Computed values

orthorhombic platinum silicide (010) (Pnma), slab thickness = 7.3 Å | LDA | vacuum work function 5.0 eV; vs observed: PtSi (Pnma): work function = 5.4 eV (300 K)
PtSSe (P3m1), Cl substituting for Se (site 3 of 4), 1 in 12 | PBEsol (remark: doubtful: the average over energy may be far from the value at the Fermi level itself, and can even change the other way) | density of electronic states g(E) within roughly 0.4 eV on either side of the Fermi level 0.234 states/eV per atom
Si3Ge3N8 (Pm) | HSE06 | calculated largest gap near EF 4.735 eV | calculated energy gap between occupied and unoccupied states 4.735 eV
HfZrN2 (hafnium zirconium nitride) (P-6m2), (11-20) face, slab thickness = 9.4 Å | PBE | density of electronic states g(E) within roughly 0.2 eV on either side of the Fermi level 0.495 states/eV per atom
vacancy-ordered double perovskite Cs2TeCl6 (Fm-3m), (111) surface, 18.1 Å film | r2SCAN | calculated bandgap 2.9 eV; vs observed: bulk Cs2TeCl6 (Fm-3m): optical gap = 3.15 eV (powder, 300 K, UV-vis absorption)
B2NP (Cm), neutral point defect V_{B} (site 6 of 6), supercell size: 24 atoms, reference: pure elements | PBEsol | formation enthalpy 2.8 eV
Cs3KSe6 (Cm) | LDA | calculated bandgap 0.6 eV
La2ScFeO6 (lanthanum scandium iron oxide) (P-6m2), (11-20) face, slab thickness = 3.8 Å | PET-OMat-S (machine-learned potential) (remark: not the ground state) | surface formation energy 0.7 J/m²
Ga4AlB3N4As4 (P3m1) | WC (remark: doubtful: it includes the strain energy of another functional's geometry) | E_form -0.3 eV per atom
BaEuTi2O6 (barium europium titanium oxide) (I-42m) | LDA | E_form -3.5 eV per atom
C14 TaCo2 (10-10), slab thickness = 4.1 Å | r2SCAN | nearest-neighbor distance averaged over all atoms 2.383 Å | slab thickness d between the centres of the outermost atoms 2.781 Å | minimum nearest-neighbour distance 2.287 Å
WTeMoO9 (P3m1) | PBEsol (remark: doubtful) | reciprocal of the direction-averaged inverse hole effective mass 1.502 m₀
1T-titanium diselenide | rSCAN | density of electronic states g(E) within roughly 0.2 eV on either side of the Fermi level 0.247 states/eV per atom | average Fermi velocity 3.970 10⁵ m/s
SiGe (P-6m2), In substituting for Si, 1 in 18 | PBE | a 3.967 Å | lattice constant c 6.579 Å | average distance from the impurity site to the 4 nearest atoms 2.578 Å | volume change per atom 1.578 %
Cr3Si-type triniobium aluminide | SCAN | density of electronic states g(E) within roughly 0.4 eV on either side of the Fermi level 1.240 states/eV per atom
Ir-Pt compound IrPt2 (Immm) | MACE-MPA-0 (machine-learned potential) | atomic volume 15 A^3/atom
WTiC2 (tungsten titanium carbide), film with its surfaces parallel to the (11-20) planes, slab thickness ca. 8 Å, Miller indices {110} in the underlying cubic lattice, Hf substitution at the outermost Ti positions | PBEsol | nearest-neighbor distance averaged over all atoms 2.086 Å | vertical height h between the lowest and highest atoms 6.281 Å | distance from a substituted site to the nearest host atom in the film 2.159 Å
TiZrGeSi3 (C222) | r2SCAN+D3(BJ)-ATM | density of electronic states g(E) within roughly 0.4 eV on either side of the Fermi level 0.326 states/eV per atom
GaAl3N4 (P-43m), Se substituting for N, 1 in 16 | r2SCAN (remark: doubtful) | total spin magnetic moment of the cell 0.156 Bohr magnetons | maximum local spin moment 0.013 Bohr magnetons
W2MoN3 (tungsten molybdenum nitride) (P-6m2), neutral point defect C_{i}, simulation box of 24 atoms | LDA | maximum displacement of a host atom from its unrelaxed position 0.517 Å
ditantalum silicide (101) (I4/mcm), slab thickness = 3.9 Å | PBEsol | vacuum work function 4.2 eV
LaPd2Ge2 (lanthanum palladium germanide) (I4/mmm) | PBEsol | calculated bandgap 0.0 eV; vs observed: band gap = 0 eV (a metal, no gap)
MoSiC2 (R3m) | PBE | atomic volume 12 A^3/atom
Co2SbAsS2 (001) (P2_1), slab thickness = 17.2 Å | PW91 | IP 4.9 eV
cesium peroxide (010) (Immm), slab thickness = 12.7 Å | HSE06@PBE | CBM depth below vacuum 1.0 eV
Nb-W compound NbW (Cmme), (001) face, slab thickness = 9.2 Å | PBE | vacuum work function 4.5 eV
TiPt2S2Se4 (Cm), ultrathin sheet, thickness 1 layer | PBE+D3(BJ) (remark: doubtful) | IP 5.4 eV
ZnSnAsP (Cc), neutral point defect O_{i}, supercell size: 32 atoms, reference: pure elements | PBEsol | formation enthalpy -1.5 eV
Pt-Cu compound PtCu6 (C2/m), (100) face, slab thickness = 8.6 Å | PET-OMAD-S (machine-learned potential) | surface formation energy 1.8 J/m²
In5GaS6 (indium gallium sulfide), point defect Zn_{In} (site 2 of 3) in a sheet, 1/15 substitution | PBE+D3 (remark: doubtful) | vacuum work function 6.0 eV
NbSnSe4 (niobium tin selenide) (P-3m1), neutral point defect V_{Sn}, simulation box of 24 atoms | PBE+D3(BJ) | density of electronic states g(E) within roughly 0.4 eV on either side of the Fermi level 0.666 states/eV per atom
RuNiAl2 (P4/mmm), (110) surface, 12.6 Å film | SevenNet-l3i5 (machine-learned potential) | surface formation energy 1.8 J/m²